First-principles data

Crystal & Space group & Case & experiment & Functional & Remark & Result \\
\hline
A15 Nb$_{3}$In & - & +1.5% uniaxial strain along [110] & - & MS1 & - & density of states within about 0.2 eV of the Fermi level 1.375 states/eV per atom \\
Pb$_{4}$SnSTe$_{4}$ & I4/mmm & -1.6% uniaxial strain along [001] & - & DFT-r2SCAN & - & volume 33 Å³ per atom \\
CO$_{2}$ (carbon dioxide) & Pa-3 & at 4 GPa & - & r2SCAN+D4 & doubtful & hole mass (harmonic mean over directions) 3.250 m_e \\
ZrNbSnS$_{6}$ & P3m1 & - & - & rev-vdW-DF2 & - & density of states within about 0.2 eV of the Fermi level 0.308 states/eV per atom \\
KCu$_{4}$S$_{3}$ & P4/mmm & - & band gap 0 eV (metallic, no gap) & DFT (LDA) & - & calculated band gap 0.0 eV \\
Cr$_{4}$InTe$_{8}$ & F-43m & spins parallel & - & DFT-HSE06 & - & calculated band gap 0.0 eV \\
WAl4 & I4/m & - & - & DFT-r2SCAN & - & density of states within about 0.2 eV of the Fermi level 0.468 states/eV per atom \\
ScFe$_{2}$CoC & P4/mmm & - & - & DFT-PBEsol & doubtful: the cell is unstable against strain in DFT & shear modulus (Hill average) 131.1 GPa; Young's modulus (Hill average) 324.8 GPa; elastic constant C11 475.2 GPa; elastic constant C12 112.8 GPa; elastic constant C13 89.78 GPa; elastic constant C33 351.9 GPa \\